Computed values

Q: What does r²SCAN give for Pb2SSe (P4/mmm)?
A: The calculated smallest direct gap is 0.562 eV.
Experimentally, PbS0.5Se0.5 (alloy, Fm-3m) has a band gap of 0.33 eV (300 K).

Q: What does HSE give for magnesium zinc cadmium oxide (Mg4ZnCdO6) (C2)?
A: The mean electron mass is 0.30 m_e.

Q: What does r²SCAN give for YScTl2Te4 (P2/m) (remark: doubtful)?
A: The mean electron mass is 0.75 m_e.

Task: estimate the MS-B86bl result for CdHfF6 (R-3).
Answer: energy of formation -3.08 eV/atom

Task: estimate the DD-r²SCANH result for CsHBr2 (I4/mcm) (+2.25% shear strain between [110] and [001]).
Answer: calculated band gap 7.34 eV

Q: What does GGA-PBEsol give for iridium rhodium silicide (IrRhSi2) (P21/m) (+0.5% biaxial strain in the (010) plane)?
A: The volume is 13.8 Å³/atom.

Q: What does HSE give for In2Ga5PSb6 (R3m) (at 1.5 GPa)?
A: The calculated band gap is 0.00 eV.

Task: estimate the RPA@r²SCAN result for lithium oxide (LiO) (F-43m).
Answer: energy of formation -0.97 eV/atom
Experimentally, Li2O2 (P63/mmc) has a formation enthalpy of -634.3 kJ/mol (298.15 K).

Q: What does GGA-PBEsol give for LaLuCu2O6 (R32) (at 4 GPa)?
A: The volume is 10.7 Å³/atom.

Task: estimate the r²SCAN+D3(BJ) result for C6H13ClN2 (Cmc21) (at 1 GPa) (remark: without LO-TO splitting).
Answer: top optical phonon 3176 cm-1

Q: What does LDA give for Sc4FeCo3 (P4/mmm)?
A: The net moment is 0.03 μB/atom.

Task: estimate the mBEEF result for lanthanum aluminum tantalum oxide (LaAlTa2O8) (I-4).
Answer: calculated smallest direct gap 3.578 eV